{"formula": "Ti2Be2Ga", "sg": "P4/mbm", "case": "(100) surface", "xc": "DFT (r2SCAN)", "γ_surf [J m⁻²]": 2.41}
{"formula": "ordered ZnSe0.25S0.75", "sg": "I-42m, #121", "xc": "hybrid DFT (HSE06)", "atomic volume [Å3/atom]": 20.7}
{"formula": "BiF3", "sg": "Pnma, #62", "xc": "DFT (r2SCAN)", "atomic volume [Å3/atom]": 13.9, "observed": "BiF3 (Fm-3m): volume = 12.09 Å³/atom (295 K, diffraction)"}
{"formula": "In32CP31", "sg": "P-43m, #215", "case": "(210) surface", "xc": "r2SCAN+rVV10", "γ_surf [J m⁻²]": 1.09}
{"formula": "Ba3Ag2S4", "sg": "C2/m", "xc": "hybrid DFT (HSE06)", "computed energy gap [eV]": 2.69}
{"formula": "Ga2Te3", "sg": "Cc, #9", "xc": "the study of doping limits (r2SCAN+rVV10, against HSE06's band edges)", "E_CBM − E_pin for n-type doping [eV]": 0.203, "p-type doping limit relative to the valence band maximum [eV]": -0.24}
{"formula": "Mo3N2", "sg": "Immm, #71", "xc": "DFT (r2SCAN)", "formation energy from the elements [eV per atom]": -0.37}
{"formula": "ordered Ag2Te0.5S2.5", "sg": "P-1, #2", "xc": "r2SCANh", "computed minimum direct band gap [eV]": 1.91, "computed SOC-corrected band gap [eV]": 1.65, "crystallographic density Dx [g/cm3]": 4.71, "energy above the convex hull of competing phases [meV/atom]": 102}